DFT results

crystal  space group  case  functional  cell volume per atom [Å3/atom]  experimental value
In2GaAlAs4  No. 6  +2% biaxial strain in the (001) plane  GGA-PBE  27.2  -
CuGaTe2 (copper gallium ditelluride)  No. 160  -  PET-MAD-S 1.6 (machine-learned potential)  27.6  -
fcc gold  -  -  r²SCAN  17.6  volume = 16.88 Å³/atom (293 K, diffraction)
K2WAgBr6  Fm-3m  -  PET-MAD-S 1.6 (machine-learned potential)  31.1  -
MoFeB2  Pmc21  -  GGA-PBEsol  9.1  -
SnGe15  No. 156  -  GGA-PBEsol  23.5  -
perite (PbBiO2Cl)  -  -1% biaxial strain in the (100) plane  PET-OMat-S+D3(BJ) (machine-learned potential)  19.3  unstrained PbBiO2Cl (Cmcm): volume = 19.49 Å³/atom (diffraction)
MoSb  No. 187  -  r²SCAN  19.8  -